DFT results

Within r2SCAN+rVV10, monoclinic AuLiI2 (C2/c) is found to have a theoretical density of 6.04 g/cm³, a decomposition energy (negative if stable) of 81 meV per atom and a cohesive energy of 2.71 eV per atom. Measurements on HoKS2 (R-3m) find a volume of 25.39 Å³/atom (303 K, diffraction). Within r2SCAN+rVV10, hexagonal HoKS2 (P63/mmc) is found to have a volume per atom of 25 Å³/atom. Within DFT-HSE06, trigonal SnK2F6 (P31c) is found to have a calculated minimum direct band gap of 7.87 eV and a calculated band gap in the presence of spin-orbit coupling of 7.87 eV. Within r2SCAN+rVV10, tetragonal Th2KSb4Te2 (I4/mmm) is found to have an enthalpy of formation of -1.0 eV per atom. InTaO3 (Fd-3m) was studied in DFT-r2SCAN, where its net magnetic moment μ equals 0.0 μ_B/atom. Ti4Tc (Cmcm) was studied in DFT-r2SCAN, where its logarithmic moment ω_log of the Eliashberg spectral function at the r2SCAN level equals 19.0 meV, its defect-free London length λL with the r2SCAN functional equals 74 nm, its intrinsic coherence length ξ0 from r²SCAN equals 51 nm, its relative spread of the superconducting gap Δk across the Fermi surface in r2SCAN equals 63 %, its twice the first moment of the Eliashberg function α²F(ω) in r2SCAN equals 308 meV² and its thermodynamic critical field Hc at 0 K equals 68 mT. Within DFT-PBE, cubic Pt4VNa3 (I-43m) is found to have an enthalpy of formation of 0.0 eV per atom. monoclinic MoScO4 (C2/m) was studied in DFT-r2SCAN (remark: without LO-TO splitting), where its highest optical phonon frequency at Γ equals 834 cm^-1. rhombohedral Y2O2IBr (R3m) was studied in r2SCAN+rVV10, where its volume per atom equals 22 Å³/atom. Within DFT-r2SCAN, InGeSbO6 (P312) (temperature: 300, carriers: electrons, doping: 19) is found to have an electron drift mobility along the second-best axis at T = 300 K from AMSET of 198 cm2/V·s, a ratio of POP to total scattering rate for electrons in the pristine crystal at T = 300 K of 96 %, a 1/τ_POP (electrons, pure crystal, 300 K) of 35.4 per ps, a μe (n = 10¹⁹ cm⁻³, 300 K, AMSET) of 160 cm2/V·s, an AMSET n-type conductivity at 300 K for n = 10¹⁹ cm⁻³ of 257 S/cm and a maximum n-type thermoelectric figure of merit at 300 K for an assumed κL of 0.09. tetragonal YCaSe2 (P4/mmm) was studied in r2SCAN, for the best-conducting or the mean polarisation, where its energy ħω_pl of the lowest plasma resonance (highest-conductivity or mean polarisation) equals 2.03 eV. orthorhombic TlPtK (Pnma) was studied in isotropic Eliashberg theory in r2SCAN, where its r2SCAN-based critical temperature within the isotropic Migdal–Eliashberg formalism equals 0.0 K.